Benchmark for EuB2S4 (P21/c)

Volume: calculated: r²SCAN 18.56 Å³/atom; PBE+U 19.08 Å³/atom | experiment: 18.42 Å³/atom (diffraction)